DFT results

| crystal | space group | system | method | remark | result | measured |
|---|---|---|---|---|---|---|
| As12 Ge8 Mg8 N1 P3 | C2 | - | r2SCANh | - | mean atomic volume 23 Å3/atom | - |
| Ge1 Sc2 Te4 | C2/m | - | r2SCAN+rVV10 | - | crystal density 5.40 g/cm³; formation energy with respect to competing phases 52 meV atom⁻¹; cohesive energy (E<sub>coh</sub>) 4.19 eV/atom | - |
| Mg9 Ni4 Sm11 | Cmmm | - | r2SCAN | - | mean atomic volume 25 Å3/atom | - |
| Hf1 Mn3 Pd12 | P4/mmm | - | r2SCAN | the magnetic order is undecided | maximum on-site magnetic moment 4.21 μ_B; saturation magnetic polarisation J<sub>s</sub> 0.00 T; Fermi-level spin polarization magnitude 0.00 %; energy gain of the FM state over the most stable alternative spin configuration -4 meV per magnetic atom | - |
| N4 Sc5 | R-3m | - | r2SCAN+rVV10 | - | crystal density 4.04 g/cm³; formation energy with respect to competing phases 16 meV atom⁻¹; cohesive energy (E<sub>coh</sub>) 6.48 eV/atom; DOS at the Fermi level 0.29 per eV per atom | - |
| Heusler Co<sub>2</sub>FeGe | - | - | r2SCAN | - | enthalpy of formation -0.2 eV/atom | formation enthalpy = -46.39 kJ/mol (powder, 298 K, high-temperature direct synthesis calorimetry) |
| Sc3 Si2 | P4/mbm | - | r2SCAN | - | bulk modulus K 95 GPa | - |
| BeCdSi2P4 | I-4 | Ni on Cd's site | the study of a defect in HSE06 (with r2SCAN's lattice and size correction) | - | E<sub>C</sub> − E<sub>D</sub> (HSE06) 2.02 eV; HSE06 defect acceptor level above the VBM 1.05 eV; distance of the deepest charge transition level from the closer band edge, calculated with HSE06 1.01 eV | - |